TiNbGa2As2 (No. 99), at the lattice parameters of TiNbSi2As2; r²SCAN; compression modulus: 162 GPa
Ba4PtTeI2 (P2/m); MACE-MPA-0 (machine-learned potential); softest optical mode frequency at q = 0 (negative if unstable): 34.47 1/cm
MgGeAs2 (I-42d); MACE-MPA-0 (machine-learned potential); volume per atom: 26 Å3/atom
C14H9I (No. 62), under 6 GPa; vdW-DF2; hole eff. mass (directional harmonic avg.): 1.613 m₀
C6H6In2F2S4 (P-1), at 1 GPa; r2SCANh; calculated energy band gap: 4.1 eV
Ag3ScGa2Se6 (No. 82); PET-MAD-S 1.6 (machine-learned potential); softest optical mode frequency at q = 0 (negative if unstable): 21.61 1/cm
PbZn3Se2Te2 (No. 25); HSE; calculated energy band gap: 1.3 eV
RbReO4 (No. 88), biaxial ε∥ = +3%, (100) plane; PBEsol0; calculated direct band gap: 6.441 eV
CaS2 (Pna21); r2SCAN+D3(BJ); E_f: -1.6 eV per atom
URhGa5 (No. 123), +1.6% [100] uniaxial strain; optB86b-vdW; density of states N(E) averaged over approximately EF ± 0.2 eV: 0.631 states/eV per atom
PtAg3Cu4 (No. 25), biaxial ε∥ = -0.75%, (010) plane; GGA-PBEsol; density of states N(E) averaged over approximately EF ± 0.2 eV: 0.249 states/eV per atom; strain energy: 0.916 meV atom⁻¹; ⟨σ∥⟩ (tension positive): -1.327 GPa
AgBi2S3F (No. 11); EV93; CBM effective mass: 0.48 m₀
Sn5S6 (No. 166); r2SCAN+rVV10; volume per atom: 24 Å3/atom
kesterite-type Cu2ZnSnS4, -2.4% [110] uniaxial strain; HSE; calculated direct band gap: 1.490 eV; strain energy: 3.287 meV atom⁻¹; axial stress under uniaxial loading (tensile positive): -2.087 GPa
FeCoIn (No. 194); r²SCAN; density of states N(E) averaged over approximately EF ± 0.2 eV: 0.784 states/eV per atom; near-EF spin polarization: -60.70 %; maximum site-projected spin moment: 2.965 μ_B
Co7Sn (No. 225); BEEF-vdW; magnetic moment per atom: 1.3 Bohr magnetons per atom
CsKCa2Bi2 (No. 99); HSE; E_f: -0.8 eV per atom
ScAuIn (No. 189); BLYP; E_f: -0.6 eV per atom
BiNiO3 (No. 167); RPA@r2SCAN; E_f: -1.0 eV per atom
C12H12CrO6 (No. 146); DFT-LDA; volume per atom: 9 Å3/atom; vs measured: volume 10.30 Å³/atom (293 K, diffraction)
Ni3Sn (No. 225); LAK; volume per atom: 13 Å3/atom; vs measured: volume 13.37 Å³/atom (diffraction)
LiLa2RuO6 (No. 12), biaxial ε∥ = -2.4%, (001) plane; HLE16; maximum site-projected spin moment: 2.042 μ_B; vs measured: unstrained LiLa2RuO6 (P21/c): ordered moment 2.2 μB (powder, for Ru, neutron diffraction)
CaMg (No. 62); r²SCAN; volume per atom: 31 Å3/atom
C5H3I2N (No. 42); PET-MAD-S 1.6+D3(BJ) (machine-learned potential); VRH shear modulus G: 6.46 GPa; polycrystalline Young's modulus (Hill): 16.15 GPa; polycrystalline Poisson's ratio ν (Hill average): 0.250